First-principles data

| Formula | Symmetry | System | Method | Remark | Theoretical band gap [eV] | measured |
|---|---|---|---|---|---|---|
| InSbSTe2 | Pm | - | PBEsol | doubtful: the gap is so narrow that the bands may be crossed or inverted | 0.1 | - |
| rhombohedral Al4C3 | R-3m, #166 | (0001)-plane biaxial strain: -1.6% | PBE+D3 | - | 1.4 | unstrained Al4C3 (R-3m): band gap 2.0 eV (approximate value) |
| wurtzite InN | - | - | B3LYP | - | 1.1 | band gap 0.7 eV (photoluminescence) |
| RuCuAl12 | Amm2, #38 | at 2.5 GPa | r2SCAN | - | 0.0 | - |
| CaPbZr2O6 | Pmm2, #25 | - | WC | - | 3.2 | - |
| CdTeMoO6 | - | sheet, in-plane uniaxial ε = +3%, ⊥ shortest lattice translation | r²SCAN+rVV10 | - | 3.6 | - |
| MnPS3 | C2/m, #12 | -3% strain applied along the [100] axis | LDA | - | 0.7 | unstrained MnPS3 (C2/m): band gap 3.0 eV |
| SnGe3TeSe3 | Pm, #6 | (001)-plane biaxial strain: +2.4% | r2SCAN | - | 1.0 | - |
| akimotoite (MgSiO3) | R-3 | - | PBE | - | 5.8 | MgSiO3 (enstatite, Pbca): band gap 8.8 eV (300 K, normal-incidence specular reflectance) |
| CuBi2LaSe5 | P3m1, #156 | - | PBE | doubtful: so small a gap may close between the k-points | 0.0 | - |
| α-LiH2N | - | [001]–[110] shear strain: +2.25% | PBE0@PBE | - | 5.6 | - |
| TiS2 | - | sheet, on the lattice of SnS2 | HSE06 | - | 1.5 | - |